Simulation summary

[HSE06+D3(BJ)] V2Pt3S4Se6 (P3m1), +1.5% biaxial strain parallel to (0001): theoretical band gap = 0.00 eV
[HISS] Y2Mn2Ga2B (C2/m), -0.5% biaxial strain parallel to (100) (remark: doubtful: it relaxed to a cell whose proportions differ from the given one's by over 8%): theoretical band gap = 0.00 eV
[HSE06 hybrid DFT] Pd2AlSn (P21/c), -0.8% uniaxial strain parallel to [001]: theoretical band gap = 0.00 eV
[DFT-LDA] Co4Rh (I4/m): theoretical band gap = 0.00 eV
[MS1] Mn4NbGa3 (I4/mmm): theoretical band gap = 0.00 eV
[SOGGA11] Cs2CeI6 (P-3m1): theoretical band gap = 0.97 eV
[HSE06 hybrid DFT] KNaAl2Ge2 (P4mm): theoretical band gap = 0.00 eV
[HISS] NbVO4 (Pmn21) (remark: doubtful): theoretical band gap = 2.49 eV
[GW (G0W0@HSE06)] ZnNi2Br6 (P-31m), fixed CdNi2Br6 cell: theoretical band gap = 5.27 eV
[DFT (PBEsol)] NiPtAgCuGa4 (Pmm2): theoretical band gap = 0.00 eV
[revM06] MgSnZn2O4 (Pmm2): theoretical band gap = 3.61 eV
[GAM] GeClBr (C2/m), at 6 GPa: theoretical band gap = 2.15 eV
[HISS] CaMnRuSi2 (I-4m2), FM configuration: theoretical band gap = 0.00 eV
[PBEsol+SOC] VOF (P41212): theoretical band gap = 0.00 eV
[DFT (PBEsol)] Li2ScAlO4 (R-3m): theoretical band gap = 3.32 eV
[DFT-LDA] AuScTe2 (I-42d), on the lattice of AgScTe2: theoretical band gap = 0.88 eV
[DFT (PBEsol)] PbCdF4 (P4/mmm), 15 GPa: theoretical band gap = 2.98 eV
[DFT (PBEsol)] Nb4MnRu (Pmma): theoretical band gap = 0.00 eV
[HSE06 hybrid DFT] SnS (P63mc), 1.5 GPa: theoretical band gap = 0.90 eV [experiment: SnS (orthorhombic (GeS-type, Pnma)) at ambient pressure: band gap 1.16 eV (single crystal, 20 K, x-polarised optical absorption)]
[HSE06 hybrid DFT] Rh4NiPt5 (P3m1), fixed Rh4NiCu5 cell: theoretical band gap = 0.00 eV
[AM05] NpRh2Ge2 (I4/mmm), +0.5% biaxial strain parallel to (110): theoretical band gap = 0.00 eV
[DFT (PBEsol)] Sn3Si4C3 (R3m): theoretical band gap = 0.00 eV
[sX-LDA] rock-salt ZnS (Fm-3m): theoretical band gap = 0.65 eV [experiment: ZnS (phase not stated): band gap 3.6 eV (300 K)]
[AM05] double perovskite Ba2YSbO6 (Fm-3m): theoretical band gap = 4.00 eV
[mTASK] SrZrTeO6 (P312): theoretical band gap = 4.67 eV
[OFR2] Sc4PbAsTe2 (P2/m): theoretical band gap = 0.00 eV
[DFT (PBEsol)] Sc3Y2Ga2N7 (R3m), -2.4% biaxial strain in the (0001) plane: theoretical band gap = 0.24 eV
[r2SCAN meta-GGA] Ag5FCl4 (I4/mmm), -1.2% biaxial strain in the (001) plane: theoretical band gap = 0.75 eV
[rev-vdW-DF2] Cd2Al2S2Se3 (P-3m1): theoretical band gap = 0.62 eV
[DFT-LDA] WTiSSe2Te (P3m1): theoretical band gap = 0.00 eV
[HSE06 hybrid DFT] Hf2NbSe3Te3 (P3m1), +1% biaxial strain parallel to (0001): theoretical band gap = 0.00 eV
[HSE06+D3] CFN (Pmmn), 1.5 GPa: theoretical band gap = 7.07 eV